Computed values

[r²SCAN] Mg3S16SnZn12 in I-43m, #217, no spin: cell volume per atom = 20.9 Å3/atom
[r²SCAN] Ba2BiDyO6 in C2/m, #12: cell volume per atom = 15.9 Å3/atom [measured: Ba2BiDyO6 (Fm-3m): volume 15.81 Å³/atom (diffraction)]
[r2SCAN+rVV10] Hg2MgTe3 in Cc, #9: cell volume per atom = 34.2 Å3/atom
[r²SCAN] defect chalcopyrite zinc gallium selenide in I-4, #82: cell volume per atom = 24.2 Å3/atom
[r²SCAN] FeMgSn4 in I4/mcm, #140: cell volume per atom = 22.1 Å3/atom
[r²SCAN] NaSnF5 in C2/c: cell volume per atom = 15.5 Å3/atom
[r2SCAN+rVV10] Ca2ZrTiSi2O10 in P-1: cell volume per atom = 12.0 Å3/atom
[HSE06+D3] In5Sb3SnTe in P1, #1: cell volume per atom = 33.9 Å3/atom
[r²SCAN] BaO4Sm2 in Pnma, #62: cell volume per atom = 16.6 Å3/atom
[r2SCAN+rVV10] HK3S2 in P21/c, #14: cell volume per atom = 26.7 Å3/atom
[r2SCAN+rVV10] CuGeLi2 in F-43m, #216: cell volume per atom = 12.8 Å3/atom
[LDA] Cu3La4Pd in Pm, #6: cell volume per atom = 22.9 Å3/atom